Relaxed structures from a DFT study of Na on Si's site in Si (Fd-3m)

They can include metastable forms and reference structures, such as a clean host or a free molecule. Learned potentials proposed many of the starting structures, and made any amorphous part.

A periodic cell (NaSi53, charge +3), relaxed in r2SCAN:
54
Lattice="8.1665 -8.1665 0 8.1665 0 8.1665 0 -8.1665 8.1665" pbc="T T T"
Si 4.773 -3.391 2.062
Si 7.312 -5.952 2.276
Si 2.221 -0.858 2.285
Si 8.796 -10.219 3.444
Si 6.116 -7.536 3.442
Si 3.403 -4.765 3.391
Si 7.487 -8.846 4.82
Si 4.783 -6.084 4.754
Si 10.215 -6.119 4.814
Si 2.086 -3.387 4.757
Si 7.466 -3.398 4.754
Si 4.77 -0.7 4.756
Si 8.817 -12.896 6.119
Si 11.573 -10.188 6.144
Si 3.437 -7.51 6.117
Si 6.145 -4.762 6.141
Si 6.124 -10.206 6.169
Si 8.852 -7.481 6.152
Si 2.467 -5.697 7.144
Si 7.118 -1.043 7.202
Si 7.507 -11.543 7.521
Si 4.789 -8.821 7.521
Si 10.213 -8.836 7.496
Si 7.498 -6.119 7.496
Si 12.914 -6.132 7.52
Si 4.777 -3.392 7.467
Si 10.198 -3.415 7.519
Na 8.916 -15.598 8.488
Si 6.135 -12.93 8.829
Si 3.402 -10.195 8.827
Si 11.626 -12.873 8.947
Si 8.862 -10.184 8.863
Si 6.15 -7.469 8.863
Si 11.561 -7.49 8.867
Si 8.843 -4.769 8.867
Si 14.25 -10.249 8.953
Si 10.208 -11.521 10.23
Si 7.502 -8.831 10.207
Si 12.891 -8.839 10.238
Si 4.812 -6.125 10.23
Si 10.212 -6.12 10.205
Si 7.493 -3.44 10.237
Si 11.589 -15.595 11.605
Si 8.905 -12.914 11.602
Si 14.288 -12.921 11.627
Si 6.145 -10.187 11.557
Si 11.575 -10.209 11.628
Si 8.856 -7.474 11.56
Si 10.192 -8.815 12.927
Si 7.513 -6.139 12.927
Si 12.933 -11.564 12.982
Si 14.275 -15.608 14.293
Si 11.574 -12.923 14.332
Si 8.888 -10.221 14.292

A periodic cell (NaSi53, charge +2, net moment 1 μB), relaxed in r2SCAN with forces of up to 0.12 eV/Å left:
54
Lattice="8.1665 -8.1665 0 8.1665 0 8.1665 0 -8.1665 8.1665" pbc="T T T"
Si 4.769 -3.398 2.085
Si 7.342 -5.98 2.251
Si 2.192 -0.832 2.261
Si 8.806 -10.213 3.444
Si 6.123 -7.526 3.441
Si 3.397 -4.771 3.42
Si 7.487 -8.845 4.813
Si 4.777 -6.11 4.775
Si 10.215 -6.116 4.811
Si 2.059 -3.395 4.779
Si 7.468 -3.398 4.779
Si 4.765 -0.695 4.778
Si 8.801 -12.893 6.108
Si 3.441 -7.523 6.106
Si 6.12 -10.209 6.162
Si 11.572 -10.204 6.161
Si 8.851 -7.481 6.154
Si 6.128 -4.761 6.16
Si 2.471 -5.69 7.09
Si 7.176 -0.988 7.219
Si 7.494 -11.55 7.518
Si 4.781 -8.834 7.517
Si 10.211 -8.838 7.503
Si 7.494 -6.12 7.502
Si 12.92 -6.127 7.518
Si 4.774 -3.392 7.518
Si 10.206 -3.411 7.518
Na 8.963 -15.557 8.457
Si 6.133 -12.93 8.843
Si 3.404 -10.199 8.843
Si 11.609 -12.889 8.921
Si 8.857 -10.194 8.867
Si 14.272 -10.227 8.929
Si 6.138 -7.474 8.867
Si 11.566 -7.488 8.871
Si 8.844 -4.765 8.871
Si 10.208 -11.543 10.226
Si 7.495 -8.837 10.211
Si 12.914 -8.837 10.233
Si 4.788 -6.125 10.226
Si 10.212 -6.119 10.214
Si 7.495 -3.419 10.233
Si 11.584 -15.605 11.606
Si 8.894 -12.915 11.605
Si 14.287 -12.922 11.603
Si 6.142 -10.188 11.579
Si 11.576 -10.211 11.603
Si 8.852 -7.479 11.566
Si 10.204 -8.83 12.919
Si 7.499 -6.13 12.919
Si 12.934 -11.564 12.962
Si 14.274 -15.608 14.286
Si 11.579 -12.92 14.328
Si 8.894 -10.222 14.287

A periodic cell (NaSi53, charge +2, net moment 1 μB), relaxed in r2SCAN with forces of up to 0.18 eV/Å left:
54
Lattice="8.1665 -8.1665 0 8.1665 0 8.1665 0 -8.1665 8.1665" pbc="T T T"
Si 4.793 -3.416 2.057
Si 7.358 -6.012 2.195
Si 2.218 -0.88 2.253
Si 8.816 -10.235 3.424
Si 6.143 -7.546 3.405
Si 3.422 -4.785 3.393
Si 4.805 -6.127 4.745
Si 7.496 -3.411 4.744
Si 4.79 -0.708 4.747
Si 7.504 -8.855 4.791
Si 10.225 -6.134 4.776
Si 2.084 -3.415 4.762
Si 8.796 -12.895 6.065
Si 6.124 -10.216 6.128
Si 11.599 -10.212 6.13
Si 3.459 -7.531 6.067
Si 8.87 -7.494 6.129
Si 6.156 -4.767 6.124
Si 2.539 -5.627 6.981
Si 7.293 -0.895 7.284
Si 7.503 -11.551 7.485
Si 10.234 -8.853 7.472
Si 4.793 -8.837 7.492
Si 7.513 -6.129 7.472
Si 12.93 -6.141 7.479
Si 4.819 -3.383 7.486
Si 10.221 -3.428 7.484
Na 9.214 -15.452 8.461
Si 6.144 -12.944 8.801
Si 3.424 -10.222 8.811
Si 8.873 -10.203 8.833
Si 6.161 -7.485 8.836
Si 11.579 -7.496 8.842
Si 8.866 -4.782 8.843
Si 11.642 -12.879 8.874
Si 14.316 -10.218 8.893
Si 10.226 -11.553 10.188
Si 12.931 -8.851 10.195
Si 7.513 -8.85 10.184
Si 4.799 -6.139 10.184
Si 10.231 -6.13 10.192
Si 7.514 -3.434 10.201
Si 6.163 -10.204 11.548
Si 8.869 -7.491 11.54
Si 11.603 -15.62 11.576
Si 8.909 -12.933 11.559
Si 14.293 -12.932 11.563
Si 11.596 -10.223 11.567
Si 12.943 -11.579 12.93
Si 10.221 -8.847 12.888
Si 7.501 -6.144 12.881
Si 14.299 -15.626 14.263
Si 11.588 -12.936 14.291
Si 8.907 -10.225 14.265

A periodic cell (NaSi53, charge +2, net moment 1 μB), relaxed in r2SCAN with forces of up to 0.16 eV/Å left:
54
Lattice="8.1665 -8.1665 0 8.1665 0 8.1665 0 -8.1665 8.1665" pbc="T T T"
Na 8.496 -7.898 0.65
Si 4.771 -3.391 2.067
Si 7.316 -5.874 2.268
Si 2.314 -0.863 2.296
Si 8.826 -10.216 3.416
Si 6.112 -7.499 3.413
Si 3.396 -4.765 3.394
Si 7.504 -8.822 4.765
Si 4.748 -6.111 4.764
Si 10.224 -6.103 4.796
Si 2.052 -3.414 4.767
Si 7.462 -3.386 4.769
Si 4.783 -0.697 4.778
Si 8.831 -12.926 6.132
Si 6.143 -10.184 6.119
Si 11.563 -10.213 6.133
Si 3.402 -7.493 6.131
Si 8.857 -7.47 6.126
Si 6.115 -4.767 6.129
Si 7.04 -1.113 6.996
Si 2.123 -6.038 7.414
Si 7.51 -11.529 7.476
Si 4.798 -8.817 7.476
Si 10.214 -8.833 7.472
Si 7.493 -6.114 7.472
Si 12.926 -6.105 7.5
Si 4.713 -3.451 7.488
Si 10.215 -3.398 7.497
Si 6.138 -12.889 8.807
Si 3.437 -10.192 8.806
Si 8.864 -10.185 8.845
Si 6.145 -7.466 8.846
Si 11.566 -7.474 8.835
Si 8.851 -4.761 8.834
Si 11.547 -12.949 8.886
Si 14.232 -10.261 8.851
Si 10.223 -11.531 10.202
Si 7.503 -8.827 10.188
Si 12.927 -8.824 10.179
Si 4.8 -6.106 10.202
Si 10.215 -6.111 10.186
Si 7.503 -3.399 10.179
Si 8.858 -7.47 11.543
Si 11.619 -15.578 11.606
Si 8.914 -12.885 11.597
Si 14.304 -12.898 11.567
Si 6.149 -10.178 11.556
Si 11.595 -10.19 11.566
Si 12.951 -11.542 12.927
Si 10.229 -8.811 12.889
Si 7.517 -6.099 12.889
Si 8.924 -10.208 14.247
Si 14.285 -15.561 14.252
Si 11.595 -12.896 14.298

A periodic cell (NaSi53, charge +1), relaxed in r2SCAN with forces of up to 0.23 eV/Å left:
54
Lattice="8.1665 -8.1665 0 8.1665 0 8.1665 0 -8.1665 8.1665" pbc="T T T"
Si 4.745 -3.417 2.101
Si 7.314 -6.054 2.217
Si 2.122 -0.873 2.254
Si 3.38 -4.799 3.439
Si 8.788 -10.249 3.471
Si 6.11 -7.556 3.451
Si 7.466 -8.876 4.819
Si 4.752 -6.129 4.804
Si 10.187 -6.143 4.79
Si 2.057 -3.454 4.838
Si 7.472 -3.4 4.786
Si 4.76 -0.692 4.785
Si 8.747 -12.927 6.124
Si 3.417 -7.554 6.102
Si 6.082 -10.238 6.16
Si 11.573 -10.209 6.166
Si 8.83 -7.5 6.152
Si 6.12 -4.76 6.159
Si 2.708 -5.44 6.766
Si 7.452 -11.573 7.522
Si 4.748 -8.863 7.518
Si 10.198 -8.851 7.501
Si 7.478 -6.13 7.5
Si 12.897 -6.149 7.501
Si 10.179 -3.426 7.503
Si 4.824 -3.342 7.528
Si 7.453 -0.698 7.497
Na 9.425 -15.133 8.52
Si 11.624 -12.868 8.847
Si 6.088 -12.951 8.851
Si 3.38 -10.235 8.851
Si 8.831 -10.21 8.859
Si 14.339 -10.163 8.905
Si 6.12 -7.498 8.858
Si 11.553 -7.503 8.879
Si 8.829 -4.777 8.877
Si 10.197 -11.576 10.194
Si 7.477 -8.852 10.219
Si 12.909 -8.864 10.234
Si 4.749 -6.135 10.191
Si 10.193 -6.138 10.221
Si 7.471 -3.426 10.238
Si 11.564 -15.631 11.588
Si 8.867 -12.939 11.58
Si 14.254 -12.949 11.582
Si 6.124 -10.205 11.589
Si 11.549 -10.238 11.584
Si 8.835 -7.495 11.582
Si 12.902 -11.593 12.947
Si 10.188 -8.869 12.924
Si 7.453 -6.148 12.923
Si 14.289 -15.657 14.326
Si 11.545 -12.947 14.315
Si 8.843 -10.196 14.329

A periodic cell (NaSi53, net moment 1 μB), relaxed in r2SCAN with forces of up to 0.15 eV/Å left:
54
Lattice="8.1665 -8.1665 0 8.1665 0 8.1665 0 -8.1665 8.1665" pbc="T T T"
Si 4.737 -3.428 2.095
Si 7.406 -6.114 2.17
Si 2.055 -0.766 2.18
Si 8.793 -10.215 3.443
Si 6.124 -7.543 3.437
Si 3.376 -4.793 3.454
Si 7.457 -8.878 4.809
Si 4.761 -6.148 4.795
Si 10.187 -6.145 4.799
Si 2.024 -3.416 4.803
Si 7.465 -3.406 4.804
Si 4.757 -0.698 4.802
Si 8.778 -12.902 6.115
Si 3.434 -7.545 6.107
Si 6.087 -10.241 6.166
Si 11.554 -10.223 6.166
Si 8.824 -7.507 6.156
Si 6.108 -4.779 6.165
Si 2.791 -5.371 6.719
Si 7.457 -11.581 7.523
Si 4.748 -8.871 7.522
Si 10.194 -8.856 7.509
Si 12.906 -6.151 7.513
Si 7.476 -6.136 7.508
Si 4.79 -3.376 7.525
Si 10.18 -3.424 7.514
Si 7.465 -0.694 7.518
Na 9.42 -15.099 8.371
Si 6.115 -12.971 8.867
Si 11.608 -12.89 8.876
Si 3.362 -10.215 8.866
Si 8.831 -10.218 8.871
Si 14.314 -10.184 8.882
Si 6.114 -7.501 8.871
Si 11.553 -7.507 8.886
Si 8.825 -4.779 8.886
Si 10.194 -11.586 10.218
Si 7.471 -8.86 10.231
Si 12.917 -8.869 10.236
Si 4.745 -6.139 10.218
Si 10.196 -6.137 10.231
Si 7.464 -3.415 10.237
Si 11.561 -15.654 11.605
Si 8.845 -12.939 11.603
Si 14.262 -12.949 11.59
Si 6.112 -10.219 11.596
Si 11.55 -10.236 11.591
Si 8.834 -7.498 11.592
Si 10.194 -8.867 12.942
Si 7.463 -6.14 12.942
Si 12.903 -11.596 12.954
Si 14.286 -15.667 14.328
Si 11.547 -12.95 14.327
Si 8.833 -10.207 14.331

A periodic cell (NaSi127, charge +2, net moment 1 μB), relaxed in r2SCAN:
128
Lattice="10.8887 -10.8887 0 10.8887 0 10.8887 0 -10.8887 10.8887" pbc="T T T"
Si 7.478 -6.121 2.054
Si 4.769 -3.41 2.055
Si 10.048 -8.707 2.23
Si 2.187 -0.845 2.237
Si 11.526 -12.958 3.429
Si 8.821 -10.25 3.428
Si 6.12 -7.496 3.396
Si 3.393 -4.77 3.396
Si 10.2 -11.577 4.795
Si 7.475 -8.841 4.771
Si 12.931 -8.847 4.791
Si 4.764 -6.125 4.758
Si 10.195 -6.115 4.774
Si 2.05 -3.415 4.773
Si 7.481 -3.408 4.76
Si 4.775 -0.693 4.775
Si 11.555 -15.641 6.117
Si 8.836 -12.942 6.142
Si 14.283 -12.925 6.128
Si 6.138 -10.222 6.116
Si 11.566 -10.211 6.135
Si 3.401 -7.489 6.116
Si 8.852 -7.495 6.127
Si 6.122 -4.766 6.123
Si 10.206 -14.294 7.493
Si 7.484 -11.572 7.493
Si 12.926 -11.569 7.493
Si 10.208 -8.851 7.493
Si 4.793 -8.837 7.455
Si 15.649 -8.847 7.493
Si 2.053 -6.098 7.456
Si 7.486 -6.128 7.481
Si 12.93 -6.128 7.493
Si 4.762 -3.403 7.482
Si 10.189 -3.425 7.463
Si 7.462 -0.699 7.462
Si 11.534 -18.329 8.799
Si 3.449 -10.239 8.799
Si 8.841 -15.654 8.851
Si 14.29 -15.648 8.851
Si 6.123 -12.935 8.851
Si 11.566 -12.931 8.851
Si 17.005 -12.93 8.853
Si 8.847 -10.212 8.851
Si 14.287 -10.208 8.851
Si 6.13 -7.488 8.851
Si 11.569 -7.49 8.851
Si 8.847 -4.772 8.852
Si 2.43 -8.457 9.847
Si 9.922 -0.964 9.972
Si 10.213 -16.998 10.215
Si 7.49 -14.286 10.209
Si 12.932 -14.285 10.206
Si 4.78 -11.563 10.215
Si 10.209 -11.569 10.209
Si 15.641 -11.573 10.208
Si 12.927 -8.85 10.21
Si 18.354 -8.856 10.212
Si 7.494 -8.845 10.206
Si 4.795 -6.095 10.203
Si 10.205 -6.136 10.208
Si 15.645 -6.132 10.21
Si 7.462 -3.426 10.2
Si 12.921 -3.422 10.213
Na 11.673 -21.001 11.22
Si 8.844 -18.378 11.542
Si 3.4 -12.933 11.542
Si 14.352 -18.314 11.615
Si 6.124 -15.654 11.553
Si 11.573 -15.64 11.569
Si 17.018 -15.648 11.583
Si 19.681 -12.985 11.617
Si 8.849 -12.928 11.572
Si 14.289 -12.932 11.575
Si 6.138 -10.205 11.569
Si 11.568 -10.21 11.572
Si 16.999 -10.216 11.571
Si 8.846 -7.488 11.575
Si 14.287 -7.491 11.572
Si 11.562 -4.778 11.571
Si 12.927 -16.99 12.932
Si 10.21 -14.287 12.927
Si 15.648 -14.293 12.932
Si 7.492 -11.567 12.928
Si 12.928 -11.569 12.929
Si 18.341 -11.576 12.936
Si 4.789 -8.851 12.932
Si 15.643 -8.853 12.927
Si 10.208 -8.849 12.929
Si 7.485 -6.129 12.932
Si 12.924 -6.133 12.927
Si 10.201 -3.435 12.935
Si 14.308 -21.065 14.313
Si 11.601 -18.36 14.31
Si 17.016 -18.371 14.303
Si 8.852 -15.65 14.284
Si 19.725 -15.665 14.307
Si 14.295 -15.649 14.303
Si 6.128 -12.925 14.285
Si 11.57 -12.93 14.29
Si 17.001 -12.942 14.307
Si 8.848 -10.207 14.29
Si 14.288 -10.213 14.292
Si 11.565 -7.489 14.292
Si 10.206 -11.572 15.642
Si 12.931 -8.847 15.643
Si 15.651 -17.015 15.658
Si 12.928 -14.288 15.651
Si 18.37 -14.296 15.659
Si 15.646 -11.569 15.655
Si 7.489 -8.849 15.651
Si 10.208 -6.132 15.655
Si 17.005 -21.084 17.011
Si 14.295 -18.37 17.027
Si 19.73 -18.374 17.018
Si 11.582 -15.661 17.01
Si 17.01 -15.656 17.022
Si 8.847 -12.93 17.002
Si 14.292 -12.936 17.019
Si 11.568 -10.21 16.995
Si 18.373 -17.016 18.38
Si 15.65 -14.293 18.38
Si 12.92 -11.563 18.354
Si 10.213 -8.859 18.353
Si 19.7 -21.075 19.704
Si 17.01 -18.373 19.739
Si 14.293 -15.656 19.739
Si 11.592 -12.963 19.705

A periodic cell (NaSi127, charge +3), relaxed in r2SCAN:
128
Lattice="10.8887 -10.8887 0 10.8887 0 10.8887 0 -10.8887 10.8887" pbc="T T T"
Si 7.481 -6.116 2.054
Si 4.776 -3.411 2.052
Si 10.027 -8.673 2.253
Si 2.211 -0.856 2.25
Si 11.524 -12.954 3.432
Si 8.823 -10.255 3.432
Si 6.125 -7.491 3.393
Si 3.4 -4.765 3.393
Si 10.205 -11.573 4.802
Si 7.477 -8.83 4.773
Si 12.934 -8.843 4.8
Si 4.771 -6.119 4.755
Si 10.195 -6.112 4.773
Si 2.059 -3.414 4.774
Si 7.483 -3.407 4.757
Si 4.779 -0.694 4.774
Si 11.548 -15.64 6.119
Si 8.837 -12.94 6.139
Si 14.287 -12.922 6.126
Si 6.141 -10.23 6.115
Si 11.57 -10.208 6.139
Si 3.407 -7.484 6.109
Si 8.857 -7.491 6.125
Si 6.127 -4.763 6.12
Si 4.801 -8.823 7.449
Si 10.21 -14.285 7.499
Si 7.493 -11.568 7.499
Si 12.931 -11.568 7.492
Si 10.21 -8.847 7.492
Si 15.646 -8.848 7.498
Si 2.069 -6.094 7.454
Si 7.492 -6.123 7.476
Si 12.93 -6.131 7.498
Si 4.767 -3.399 7.476
Si 10.19 -3.429 7.454
Si 7.463 -0.702 7.458
Si 11.528 -18.33 8.81
Si 8.839 -15.646 8.845
Si 14.293 -15.636 8.846
Si 6.129 -12.935 8.845
Si 17.006 -12.926 8.848
Si 3.45 -10.244 8.805
Si 6.141 -7.485 8.845
Si 8.852 -4.771 8.846
Si 11.571 -12.924 8.851
Si 8.853 -10.205 8.85
Si 14.286 -10.209 8.851
Si 11.568 -7.49 8.851
Si 2.421 -8.467 9.856
Si 9.873 -1.015 9.907
Si 10.212 -16.981 10.217
Si 7.492 -14.284 10.214
Si 12.934 -14.28 10.206
Si 4.793 -11.565 10.218
Si 10.212 -11.565 10.21
Si 15.645 -11.57 10.207
Si 7.497 -8.844 10.207
Si 12.928 -8.849 10.21
Si 18.344 -8.847 10.215
Si 4.799 -6.09 10.185
Si 10.208 -6.131 10.207
Si 15.646 -6.13 10.213
Si 7.459 -3.43 10.187
Si 12.929 -3.429 10.216
Na 11.616 -21.047 11.225
Si 8.843 -18.369 11.535
Si 3.409 -12.935 11.54
Si 14.347 -18.317 11.624
Si 6.127 -15.654 11.551
Si 11.573 -15.63 11.568
Si 17.017 -15.65 11.599
Si 19.684 -12.981 11.628
Si 8.853 -12.924 11.568
Si 14.29 -12.925 11.569
Si 6.146 -10.204 11.568
Si 11.57 -10.207 11.57
Si 16.995 -10.21 11.568
Si 8.852 -7.487 11.568
Si 14.286 -7.49 11.569
Si 11.567 -4.78 11.568
Si 12.925 -16.975 12.933
Si 10.209 -14.282 12.93
Si 15.644 -14.283 12.934
Si 7.495 -11.569 12.93
Si 12.93 -11.567 12.928
Si 18.335 -11.566 12.936
Si 4.801 -8.852 12.933
Si 10.211 -8.847 12.928
Si 15.646 -8.846 12.93
Si 7.495 -6.134 12.935
Si 12.931 -6.13 12.929
Si 10.211 -3.44 12.936
Si 14.312 -21.053 14.318
Si 11.614 -18.354 14.316
Si 17.022 -18.367 14.305
Si 19.728 -15.662 14.307
Si 8.854 -15.649 14.282
Si 14.298 -15.643 14.305
Si 6.13 -12.924 14.283
Si 11.571 -12.925 14.286
Si 17.002 -12.937 14.307
Si 8.852 -10.207 14.286
Si 14.289 -10.207 14.287
Si 11.571 -7.488 14.286
Si 10.208 -11.571 15.642
Si 7.496 -8.851 15.65
Si 12.934 -8.844 15.643
Si 15.654 -17.011 15.658
Si 12.926 -14.282 15.651
Si 18.372 -14.293 15.659
Si 15.643 -11.564 15.652
Si 10.213 -6.135 15.652
Si 17.006 -21.073 17.01
Si 14.301 -18.364 17.026
Si 19.729 -18.368 17.014
Si 11.592 -15.663 17.007
Si 17.013 -15.651 17.019
Si 8.849 -12.93 16.999
Si 14.295 -12.934 17.014
Si 11.57 -10.206 16.989
Si 12.921 -11.558 18.346
Si 10.218 -8.855 18.344
Si 18.374 -17.013 18.38
Si 15.651 -14.29 18.38
Si 19.7 -21.054 19.706
Si 17.007 -18.367 19.733
Si 14.297 -15.657 19.733
Si 11.607 -12.967 19.702

A periodic cell (NaSi127, charge +2, net moment 1 μB), relaxed in r2SCAN:
128
Lattice="10.8887 -10.8887 0 10.8887 0 10.8887 0 -10.8887 10.8887" pbc="T T T"
Si 7.482 -6.12 2.055
Si 4.777 -3.413 2.061
Si 10.051 -8.726 2.208
Si 2.206 -0.883 2.262
Si 11.52 -12.969 3.438
Si 8.824 -10.253 3.425
Si 6.125 -7.497 3.395
Si 3.398 -4.773 3.398
Si 10.2 -11.577 4.798
Si 7.484 -8.84 4.769
Si 12.931 -8.848 4.786
Si 4.771 -6.127 4.759
Si 10.201 -6.116 4.772
Si 2.057 -3.417 4.776
Si 7.49 -3.407 4.762
Si 4.784 -0.695 4.778
Si 11.559 -15.641 6.117
Si 8.837 -12.944 6.144
Si 14.289 -12.926 6.129
Si 6.146 -10.221 6.111
Si 11.57 -10.213 6.136
Si 3.405 -7.489 6.116
Si 8.857 -7.493 6.126
Si 6.127 -4.764 6.122
Si 10.209 -14.294 7.494
Si 7.487 -11.571 7.493
Si 12.931 -11.57 7.493
Si 10.212 -8.851 7.49
Si 4.802 -8.837 7.453
Si 15.65 -8.847 7.491
Si 2.057 -6.097 7.458
Si 7.492 -6.124 7.48
Si 12.932 -6.129 7.491
Si 4.769 -3.402 7.484
Si 10.196 -3.417 7.471
Si 7.473 -0.696 7.469
Si 11.524 -18.324 8.791
Si 8.842 -15.653 8.85
Si 6.124 -12.935 8.849
Si 3.454 -10.243 8.792
Si 8.851 -10.211 8.849
Si 6.138 -7.485 8.849
Si 11.571 -7.49 8.85
Si 14.296 -15.646 8.852
Si 11.569 -12.931 8.851
Si 17.013 -12.928 8.853
Si 14.291 -10.209 8.851
Si 8.853 -4.768 8.851
Si 2.492 -8.386 9.763
Si 10 -0.88 10.055
Si 10.211 -16.995 10.217
Si 7.492 -14.286 10.209
Si 12.937 -14.284 10.205
Si 4.783 -11.563 10.217
Si 10.212 -11.568 10.208
Si 15.646 -11.572 10.208
Si 18.354 -8.855 10.209
Si 7.498 -8.844 10.205
Si 12.93 -8.849 10.208
Si 4.807 -6.088 10.204
Si 10.209 -6.133 10.207
Si 15.646 -6.131 10.209
Si 7.478 -3.415 10.2
Si 12.922 -3.423 10.21
Na 11.866 -20.92 11.261
Si 8.841 -18.378 11.539
Si 3.409 -12.943 11.541
Si 14.357 -18.311 11.608
Si 6.127 -15.656 11.552
Si 11.576 -15.639 11.567
Si 17.032 -15.638 11.581
Si 19.698 -12.97 11.612
Si 8.854 -12.929 11.57
Si 14.293 -12.931 11.575
Si 6.144 -10.205 11.568
Si 11.572 -10.21 11.571
Si 17.003 -10.216 11.572
Si 8.85 -7.487 11.574
Si 14.29 -7.492 11.572
Si 11.566 -4.777 11.573
Si 12.928 -16.993 12.928
Si 10.214 -14.287 12.927
Si 15.652 -14.293 12.93
Si 7.497 -11.568 12.927
Si 12.932 -11.569 12.928
Si 18.344 -11.579 12.936
Si 4.79 -8.854 12.926
Si 15.648 -8.853 12.927
Si 10.212 -8.848 12.927
Si 7.488 -6.13 12.93
Si 12.928 -6.134 12.928
Si 10.199 -3.438 12.935
Si 14.313 -21.069 14.313
Si 11.599 -18.369 14.3
Si 17.016 -18.371 14.3
Si 8.857 -15.651 14.285
Si 14.297 -15.651 14.299
Si 19.726 -15.668 14.308
Si 6.137 -12.925 14.287
Si 11.573 -12.93 14.29
Si 17.002 -12.942 14.307
Si 8.852 -10.207 14.289
Si 14.292 -10.212 14.292
Si 11.569 -7.489 14.293
Si 12.931 -14.288 15.649
Si 10.209 -11.571 15.643
Si 7.491 -8.85 15.648
Si 12.935 -8.846 15.644
Si 15.652 -17.015 15.656
Si 18.371 -14.296 15.659
Si 15.649 -11.568 15.655
Si 10.212 -6.132 15.655
Si 17.013 -21.083 17.016
Si 14.297 -18.371 17.022
Si 19.73 -18.374 17.015
Si 11.586 -15.657 17.013
Si 17.012 -15.657 17.021
Si 8.852 -12.928 17.006
Si 14.293 -12.935 17.017
Si 11.571 -10.209 16.995
Si 18.374 -17.017 18.379
Si 15.651 -14.293 18.378
Si 12.92 -11.566 18.354
Si 10.21 -8.861 18.351
Si 19.713 -21.078 19.717
Si 17.01 -18.373 19.737
Si 14.295 -15.656 19.736
Si 11.589 -12.947 19.722

A periodic cell (NaSi127, charge +2, net moment 1 μB), relaxed in r2SCAN:
128
Lattice="10.8887 -10.8887 0 10.8887 0 10.8887 0 -10.8887 10.8887" pbc="T T T"
Si 7.457 -6.121 2.063
Si 4.771 -3.433 2.063
Si 9.944 -8.608 2.3
Si 2.288 -0.951 2.306
Si 11.52 -12.979 3.439
Si 8.799 -10.255 3.439
Si 6.107 -7.508 3.404
Si 3.383 -4.782 3.404
Si 10.2 -11.577 4.794
Si 12.92 -8.859 4.789
Si 7.453 -8.85 4.792
Si 4.753 -6.138 4.765
Si 10.185 -6.115 4.782
Si 2.04 -3.437 4.792
Si 7.476 -3.414 4.762
Si 4.774 -0.704 4.783
Si 11.543 -15.665 6.134
Si 8.833 -12.945 6.139
Si 14.278 -12.937 6.131
Si 6.113 -10.234 6.134
Si 11.56 -10.217 6.142
Si 3.388 -7.501 6.124
Si 8.841 -7.499 6.131
Si 6.114 -4.774 6.122
Si 10.199 -14.298 7.494
Si 7.48 -11.579 7.494
Si 12.922 -11.578 7.493
Si 10.199 -8.855 7.494
Si 15.639 -8.857 7.49
Si 4.774 -8.845 7.471
Si 2.045 -6.116 7.472
Si 7.475 -6.132 7.486
Si 12.921 -6.139 7.491
Si 4.756 -3.415 7.486
Si 10.183 -3.436 7.464
Si 7.449 -0.704 7.462
Si 11.537 -18.352 8.817
Si 8.833 -15.659 8.849
Si 6.12 -12.945 8.849
Si 3.427 -10.239 8.817
Si 14.281 -15.657 8.855
Si 11.559 -12.936 8.852
Si 17 -12.94 8.854
Si 8.842 -10.219 8.852
Si 14.279 -10.216 8.851
Si 6.12 -7.495 8.855
Si 11.562 -7.498 8.852
Si 8.837 -4.776 8.854
Si 2.274 -8.615 9.999
Si 9.945 -0.946 9.99
Si 10.207 -17.001 10.21
Si 7.483 -14.296 10.21
Si 12.925 -14.29 10.207
Si 4.779 -11.569 10.209
Si 10.202 -11.576 10.212
Si 15.635 -11.58 10.205
Si 7.488 -8.852 10.206
Si 12.918 -8.86 10.211
Si 18.337 -8.869 10.209
Si 4.786 -6.103 10.205
Si 10.196 -6.142 10.206
Si 15.636 -6.144 10.21
Si 7.451 -3.437 10.206
Si 12.912 -3.441 10.209
Na 11.569 -21.118 11.545
Si 8.809 -18.36 11.527
Si 3.421 -12.969 11.527
Si 14.337 -18.33 11.599
Si 6.114 -15.665 11.551
Si 17.005 -15.66 11.589
Si 11.563 -15.645 11.569
Si 19.678 -12.989 11.612
Si 8.842 -12.937 11.571
Si 14.281 -12.936 11.575
Si 6.135 -10.214 11.57
Si 11.56 -10.218 11.575
Si 16.985 -10.222 11.574
Si 8.842 -7.497 11.575
Si 14.277 -7.501 11.573
Si 11.557 -4.793 11.573
Si 12.928 -16.992 12.926
Si 10.203 -14.292 12.928
Si 15.642 -14.294 12.931
Si 7.487 -11.575 12.929
Si 12.919 -11.578 12.932
Si 18.333 -11.582 12.932
Si 4.787 -8.85 12.925
Si 10.2 -8.858 12.932
Si 15.631 -8.861 12.933
Si 7.483 -6.135 12.931
Si 12.917 -6.146 12.933
Si 10.195 -3.446 12.932
Si 14.318 -21.066 14.317
Si 11.601 -18.351 14.316
Si 17.012 -18.374 14.302
Si 8.845 -15.655 14.285
Si 14.292 -15.654 14.303
Si 19.72 -15.671 14.309
Si 6.124 -12.933 14.286
Si 11.563 -12.938 14.294
Si 16.996 -12.947 14.31
Si 8.84 -10.215 14.294
Si 14.279 -10.223 14.297
Si 11.556 -7.5 14.298
Si 10.199 -11.579 15.646
Si 12.92 -8.859 15.649
Si 15.647 -17.02 15.659
Si 12.925 -14.295 15.651
Si 18.365 -14.302 15.662
Si 15.637 -11.58 15.659
Si 7.483 -8.853 15.65
Si 10.198 -6.142 15.658
Si 17.002 -21.088 17.012
Si 14.288 -18.379 17.022
Si 19.723 -18.384 17.022
Si 11.578 -15.663 17.013
Si 17.005 -15.662 17.024
Si 8.839 -12.936 17.007
Si 14.284 -12.945 17.022
Si 11.559 -10.22 17.005
Si 18.365 -17.024 18.38
Si 15.643 -14.302 18.382
Si 12.916 -11.573 18.362
Si 10.204 -8.864 18.363
Si 19.691 -21.087 19.704
Si 16.998 -18.382 19.735
Si 14.286 -15.671 19.736
Si 11.585 -12.975 19.705
